DFT results

We ran DFT-PBEsol on Si<sub>2</sub>C<sub>3</sub> (space group C2/m, no. 12) and found that its heat of formation is 0.6 eV atom⁻¹.
We ran DFT-PBEsol on TiNbSi<sub>4</sub> (space group F222, no. 22) and found that its volume per atom is 14 Å^3/atom.
We ran DFT-PBEsol on a neutral vacancy on the Si sublattice (V<sub>Si</sub>) (site 2 of 2) in NbTi<sub>3</sub>Si<sub>4</sub> (space group Pmmm, no. 47) (under -1.2% of biaxial strain in the (001) plane (on the ordered crystal's own axes), 32-atom cell) and found that its mean outward displacement of first-shell atoms from the defect site is -0.028 Å and its maximum host-atom displacement is 0.095 Å.
We ran PBE+D3 on the (11-20) surface of GeSi3C3Sn (space group P3m1) (6.7 Å film) (remark: doubtful: it includes the strain energy of another functional's geometry) and found that its specific surface energy is 1.2 J/m^2.
We ran r²SCAN+D4 on P substituting for O in montroydite (HgO) (space group Pnma) (1 in 16) (remark: doubtful: it includes the strain energy of another functional's geometry) and found that its ΔE<sub>sub</sub> is 2.1 eV.
When a (010) slab of PdNiSi<sub>2</sub> (space group Pmc2<sub>1</sub>, no. 26) (17.5 Å film) is calculated with DFT-r2SCAN, the N(E) within ~0.2 eV of E<sub>F</sub> is 0.383 states/eV per atom.
When a 2D form of SnBiSbS<sub>4</sub> (space group R3m, no. 160) (2 layers) is calculated with DFT (LDA) (remark: doubtful), the ionisation energy is 5.6 eV.
When ordered PdTeSe<sub>0.5</sub>S<sub>0.5</sub> (space group P3m1, no. 156) is calculated with PBE+D3(BJ), the a is 3.869 Å and the lattice parameter c is 19.18 Å.
We ran DFT-PBE on a neutral vacancy on the Cu sublattice (V<sub>Cu</sub>) in NiCu<sub>2</sub>Zn (space group P4/mmm, no. 123) (32-atom cell) and found that its N(E) within ~0.4 eV of E<sub>F</sub> is 0.339 states/eV per atom.
We ran DFT (LDA) on Sn substituting for In in InGa3Se4 (space group P3m1) (1 in 4) (remark: doubtful: it includes the strain energy of another functional's geometry) and found that its ΔE<sub>sub</sub> is 1.2 eV.
We ran PET-OMat-S (machine-learned potential) on a neutral vacancy on the S sublattice (V<sub>S</sub>) (next to 1 Ga and 3 Li) in LiGaS<sub>2</sub> (space group Pmn2<sub>1</sub>, no. 31) (32-atom cell, from the pure elements) and found that its formation energy is 1.5 eV.
When a (10-11) slab of hexagonal Lu<sub>2</sub>O<sub>3</sub> (8.1 Å film) is calculated with DFT-r2SCAN, the ionisation energy is 5.7 eV.
When CdSiCTe (space group R3m, no. 160) is calculated with PET-OMat-S (machine-learned potential), the min. optical phonon freq. at Γ (imag. as negative) is 65.36 cm^-1.
We ran DFT-PBEsol on a slab cut parallel to the (100) plane of ordered Sn<sub>0.5</sub>Ge<sub>0.5</sub>O<sub>2</sub> (about 10 Å thick ({110} on the underlying tetragonal axes), with Te for the outermost O) and found that its ⟨d<sub>NN</sub>⟩ is 2.047 Å, its thickness between the outermost atoms is 11.58 Å and its nearest-neighbor distance between a substituted site and the rest of the film is 2.892 Å.
When the (110) surface of diaspore (HAlO2) (space group Pnma) (6.9 Å film) is calculated with DFT-PBE, the specific surface energy is 2.0 J/m^2. When HAlO2 (boehmite, Cmcm) is measured, the mean surface energy is 0.5 J/m².
We ran revPBE on Fe (space group Fm-3m) (remark: doubtful) and found that its N(E) within ~0.2 eV of E<sub>F</sub> is 1.613 states/eV per atom and its Fermi velocity averaged over the Fermi surface is 3.755 10⁵ m/s.
When Hf<sub>2</sub>TiNb<sub>2</sub>C<sub>2</sub>N<sub>3</sub> (space group Imm2, no. 44) is calculated with r²SCAN+rVV10 (remark: doubtful: it includes the strain energy of another functional's geometry), the heat of formation is -1.4 eV atom⁻¹.
When InGaTe2 (space group I4/mcm) is calculated with DFT-PBEsol, the heat of formation is -0.3 eV atom⁻¹.
When the (11-20) surface of GeSi3 (space group R3m) (7.8 Å film, hydrogen-capped) is calculated with DFT-PBE, the ionisation energy is 4.7 eV.
We ran vdW-DF2 on ordered W<sub>0.5</sub>Mo<sub>0.5</sub>S<sub>1.5</sub>Te<sub>0.5</sub> (space group Pmn2<sub>1</sub>, no. 31) and found that its hole conductivity effective mass (directional harmonic mean) is 0.866 m0.
We ran DFT-PBEsol on CoCu<sub>3</sub> (space group C2/c, no. 15) and found that its smallest interatomic separation is 2.421 Å.
When a 2D form of WS<sub>2</sub> is calculated with HSEsol, the calculated largest E<sub>g</sub> near the Fermi energy is 2.401 eV and the calculated highest occupied to lowest unoccupied eigenvalue gap is 2.401 eV.
When a (100) slab of SrBiO<sub>2</sub>Cl (space group Cmcm, no. 63) (5.7 Å film) is calculated with PBE+D3(BJ), the calculated energy band gap is 2.2 eV. As measured, bulk SrBiO2Cl (Cmcm) has a band gap of 3.5 eV (powder).
When a (10-10) slab of La<sub>2</sub>Sn (space group P6<sub>3</sub>/mmc, no. 194) (4.9 Å film) is calculated with DFT-PBE, the N(E) within ~0.2 eV of E<sub>F</sub> is 1.691 states/eV per atom.